[B3LYP] Rb4HgP2 (space group R-3m), on the lattice of K4HgP2: computed bandgap = 2.04 eV
[DFT (LDA)] YSe (space group F-43m): computed bandgap = 0.00 eV [lab value: YSe (Fm-3m): band gap = 0 eV (a metal, no gap)]
[HSE12s] YbNiIn₂ (space group Cmcm), uniaxial [010] strain of -1%: computed bandgap = 0.00 eV
[DFT-HSE06] ordered Sc₂Ni₃Si₀.₅Ge₀.₅ (space group P3̄m1): computed bandgap = 0.00 eV
[DFT-r2SCAN] CdLaAu₂Zn₂ (space group C2/m), lattice parameters set to MgLaAu₂Zn₂ values: computed bandgap = 0.00 eV
[DFT-r2SCAN] LaYCu₂O₄ (space group P3̄m1): computed bandgap = 2.92 eV
[HSE03] YTiPt₆ (space group P4/mmm), shear strain of +1.12% between the [110] and [001] directions: computed bandgap = 0.00 eV
[HSEsol] Zr4V5 (space group I4/mmm), spins alternating (001) planes: computed bandgap = 0.00 eV
[DFT-HSE06] K3AgH4 (space group Imm2): computed bandgap = 3.04 eV
[HSE06+D3] C₄H₄FN₃O (space group P2₁/c), pressure: 2 GPa: computed bandgap = 4.09 eV
[DFT (LDA)] Ti₃S₄SeTe (space group P3m1): computed bandgap = 0.00 eV
[DFT (LDA)] MnO₃Cl (space group Cmc2₁): computed bandgap = 2.05 eV
[DFT-r2SCAN] PbZnSbF (space group P4/nmm): computed bandgap = 0.00 eV
[DFT-HSE06] hexagonal lanthanum(III) oxide (space group P3̄m1), shear strain of +2.4% between the [0001] and [11̄00] directions: computed bandgap = 5.29 eV [lab value: unstrained La2O3 (P-3m1): band gap = 5.5 eV]
[GFN1-xTB (tight binding)] ordered Ge₀.₉Sn₀.₁ (space group I4̄), (001)-plane biaxial strain: +1.6%, cell clamped out of plane: computed bandgap = 0.00 eV [lab value: Ge0.9Sn0.1 (alloy, Fd-3m): smallest direct gap = 0.53 eV (film, 59 nm, 82 K, photovoltage spectroscopy)]
[MGGAC] krypton (space group Im3̄m), pressure: 3 GPa: computed bandgap = 9.49 eV [lab value: Kr (solid, Fm-3m) at ambient pressure: band gap = 11.61 eV]